Calculated properties

Crystal; Space group; System; Functional; Remark; Result; measured
Ba₄PBiO; I4mm, #107; shear strain of +2.25% between the [100] and [001] directions; HSEsol; -; lowest optical phonon at the zone centre (negative if imaginary) 32.84 cm⁻¹; -
anticotunnite lithia; -; ε = +1% along [010], all other strain components zero; AM05; -; computed band gap 5.62 eV; unstrained Li2O (Fm-3m): optical gap = 6.6 eV (optical absorption)
MoSbBi; I4/mmm, #139; -; PBEsol+DMFT; -; "largest lasting moment of a d shell in the paramagnet 0.066 μB; largest instantaneous moment of a d shell 1.761 μB; mass enhancement of the quasiparticles 1.072"; -
MoN (molybdenum mononitride); P6₃/mmc, #194; ε_biax = +2.4% in the (112̄0) plane; SevenNet-0 (machine-learned potential); -; "energy relative to the unstrained cell 20.90 meV/atom; mean in-plane stress, positive in tension 13.87 GPa"; -
CdAgCu; I4mm; -; HSE06; -; volume 16.7 Å³/atom; -
CdMg₂Zn₂Se₅; R3m, #160; -; SevenNet-l3i5 (machine-learned potential); -; "elastic constant C44 14.48 GPa; Poisson's ratio (Hill average) 0.339; longitudinal speed of sound in a polycrystal 4.018 km/s; transverse speed of sound in a polycrystal 1.984 km/s; elastic Debye temperature 223.2 K"; -
Mg3BN3; P4/mmm; +1% biaxial strain in the (001) plane; rSCAN; -; computed smallest direct gap 0.860 eV; -
CoCuW2P4; P-3m1; -; r2SCAN; -; "density 9.286 g/cm³; mean distance to the nearest neighbour 2.357 Å; lattice constant a 3.349 Å; lattice constant c 11.31 Å; mean distance from the Cu site to its 6 nearest neighbours 2.402 Å"; -
Ta₂NiAl₃; P6₃/mmc, #194; -; EAM (force field); doubtful: it relaxed to a cell whose proportions differ from the given one's by over 8%; lowest optical phonon at the zone centre (negative if imaginary) -63.64 cm⁻¹; -
Pt₂Co₅NiGe₄; Fmm2, #42; -; r2SCAN; doubtful; lowest optical phonon at the zone centre (negative if imaginary) -381.3 cm⁻¹; -
Ti₆N; P3̄1m, #162; -; r2SCAN; -; phonon-limited resistivity at 300 K 98.4 μΩ cm; -
bismuthinite (bismuth(III) sulfide); Pnma, #62; shear strain of +1.2% between the [010] and [100] directions; r2SCAN+D3(BJ); -; "energy relative to the unstrained cell 0.077 meV/atom; shear stress 0.082 GPa"; -
ZrSnSe2Te2; C2/m; -; HSE06; doubtful: it includes the strain energy of another functional's geometry; energy of formation -0.72 eV/atom; -
H₂InI₃Br₂; P1, #1; -; rVV10; -; bulk modulus 9 GPa; -
RhSn₂; I4/mcm, #140; ε_biax = +2% in the (001) plane; PBEsol; doubtful; energy relative to the unstrained cell 11.17 meV/atom; -
SrCa₂SSe₂; Immm, #71; ε_biax = -1.2% in the (001) plane; PBEsol; -; volume 25.3 Å³/atom; -
VIrGe; F4̄3m, #216; -; PBEsol; doubtful: the gap is so narrow that the bands may be inverted; hole mass (harmonic mean over directions) 0.863 m_e; -
LaCuAs; P6₃/mmc, #194; -; HSE06; -; "density of states within about 0.2 eV of the Fermi level 0.681 states/eV per atom; shear modulus (Hill average) 58.67 GPa; Young's modulus (Hill average) 144.4 GPa; elastic constant C11 184.9 GPa; elastic constant C12 57.48 GPa; elastic constant C13 50.12 GPa"; -
LiTaIrAl; F4̄3m, #216; -; r2SCAN+D3(BJ); -; volume 14.2 Å³/atom; -
RbK₂H₂F; I4/mmm, #139; ε_biax = -0.75% in the (001) plane; M08-SO; -; computed smallest direct gap 6.807 eV; -
CdAlSbO; Cm, #8; -; MACE-MPA-0 (machine-learned potential); -; highest zone-centre vibration of the computed cell 681.2 cm⁻¹; -
CSi₃; P3m1, #156; -; PET-MAD-S 1.6 (machine-learned potential); -; volume 14.6 Å³/atom; -
Nb₂Ni; I4/mcm, #140; -; r2SCAN; -; density of states within about 0.2 eV of the Fermi level 1.095 states/eV per atom; -
Zn₃CdO₂S₂; C2, #5; ε_biax = +3% in the (001) plane; PBEsol; without LO-TO splitting; top optical phonon 439 cm-1; -
LaBi₂O₄Br; P4/mmm, #123; -; vdW-DF-cx; -; energy of formation -2.24 eV/atom; -
VZrS₃Se; Cm, #8; -; rVV10; -; net moment 0.17 μB/atom; -
Cu₂InAlO₄; P2/m, #10; -; LDA; -; bulk modulus 170 GPa; -
YScAu₂Ga₂; P3̄m1, #164; -; PBEsol; -; volume 19.1 Å³/atom; -
NiCuZnAl; F4̄3m, #216; -; LDA; -; volume 11.7 Å³/atom; -
wolframite-type magnesium molybdate; P2/c, #13; -; SCAN+rVV10; -; volume 10.7 Å³/atom; MgMoO4 (C2/m): volume = 13.23 Å³/atom (293 K, diffraction)
Au₂B; Pnnm, #58; -; r2SCAN; -; volume 15.5 Å³/atom; -
ScTaO₄ (scandium tantalate); C2/c, #15; -; DD-RSH-CAM; -; computed smallest direct gap 6.668 eV; -